{"compound": "ordered CoGe0.5Si0.5", "space_group": "No. 4", "system": "-1.2% [001] uniaxial strain", "method": "DFT (PBEsol)", "ΔE vs. the undeformed cell [meV/atom]": 1.315, "σ_uniaxial (tensile > 0) [GPa]": -3.164}
{"compound": "BaCrSb2 (barium chromium antimonide)", "space_group": "No. 139", "system": "+2.4% [100] uniaxial strain", "method": "MACE-MPA-0 (machine-learned potential)", "volume [A^3/atom]": 31.4}
{"compound": "Be3MgO4 (beryllium magnesium oxide)", "space_group": "No. 6", "method": "DFT (PBEsol)", "θ_D^el [K]": 910.2}
{"compound": "InSb (indium antimonide)", "method": "LAK", "volume [A^3/atom]": 37.7, "experiment": "volume 33.98 Å³/atom (diffraction)"}
{"compound": "Ba2TiSnO6 (barium titanium tin oxide)", "space_group": "No. 123", "system": "biaxially strained by +1% in the (001) plane", "method": "PBEsol0", "computed lowest direct bandgap [eV]": 4.148}
{"compound": "AlGa2Sb3S9", "system": "isolated sheet", "method": "DFT (PBEsol)", "remark": "doubtful", "ionization potential (IP) [eV]": 5.88}
{"compound": "Ca2TiSnO6", "space_group": "P4/mmm", "method": "rigid-ion Morse (force field)", "lowest optical-branch frequency at the BZ center (negative for an imaginary mode) [cm^-1]": -188.4}
{"compound": "ZrS2", "system": "sheet, +1% uniaxial strain along a shortest lattice vector", "method": "DFT (LDA)", "computed lowest direct bandgap [eV]": 1.489}